Simulation summary

At the PET-OMat-S (machine-learned potential) level, InTi2 (space group No. 63) (-1.5% biaxial strain in the (001) plane) shows a volume of 18.3 Å³/atom. According to PET-OMat-S (machine-learned potential), PbCsCO3F (space group No. 187) (+0.5% biaxial strain in the (0001) plane) has a volume of 19.0 Å³/atom. In the lab, unstrained PbCsCO3F (P-6m2) shows a volume of 18.35 Å³/atom (293 K, diffraction). According to rVV10, TiIn2H6 (space group No. 12) has a density of states within about 0.2 eV of the Fermi level of 0.324 states/eV per atom. At the PBEsol+U level, Cu2TlAlS4 (space group I-42m) shows a lowest optical phonon at the zone centre (negative if imaginary) of 59.37 cm⁻¹. According to DFT (r2SCAN), GaSi5 (space group No. 164) has an energy of formation of 0.65 eV/atom. At the DFT (r2SCAN) level, AlRbS2 (space group No. 40) shows a mean electron mass of 0.39 m_e. At the hybrid DFT (HSE06) level, half-Heusler NaMgP (space group F-43m) shows a computed smallest direct gap of 2.370 eV. At the PET-MAD-S 1.6 (machine-learned potential) level, LaNaTe2 (space group No. 160) shows a shear modulus (Hill average) of 9.00 GPa, a Young's modulus (Hill average) of 24.43 GPa, an elastic constant C11 of 53.57 GPa, an elastic constant C12 of 16.93 GPa, an elastic constant C13 of 15.59 GPa and an elastic constant C33 of 53.97 GPa. According to evGW0@r2SCAN, Cs2HgTe2 (space group I4/mmm) has an onset of strong absorption (10 per μm) of 4.523 eV, a reflectance at 589 nm of 9.617 %, a refractive index at 589 nm of 1.899, an extinction coefficient at 589 nm of 0.000, a refractive index at 193 nm of 1.081 and an extinction coefficient at 193 nm of 1.308. According to DFT (r2SCAN), KAlS2 (space group C2/c) has a volume of 26.8 Å³/atom. At the r2SCAN+D3(BJ) level, CdI2-type hafnium(IV) selenide (-2.4% uniaxial strain along [11-20], other dimensions held) (remark: doubtful: two programs disagree under rev-vdW-DF2) shows a computed band gap of 0.50 eV. In experiments on unstrained HfSe2 (P-3m1), the band gap is 1.13 eV. According to mBEEF, GaAg2BSe4 (space group No. 82) has an energy of formation of -0.29 eV/atom. At the PET-MAD-S 1.6 (machine-learned potential) level, Al4P3As (space group No. 38) (remark: without LO-TO splitting) shows a top optical phonon of 424 cm-1. According to DFT (PBEsol), WSe3 (tungsten triselenide) (space group No. 221) (remark: doubtful) has a lowest optical phonon at the zone centre (negative if imaginary) of -57.89 cm⁻¹. According to DFT (PBEsol), Al3BN2P2 (space group No. 156) has an energy of formation of -0.69 eV/atom. At the DFT (PBEsol) level, RhMn (space group No. 221) (+2.4% biaxial strain in the (110) plane) shows a lowest optical phonon at the zone centre (negative if imaginary) of 198.8 cm⁻¹.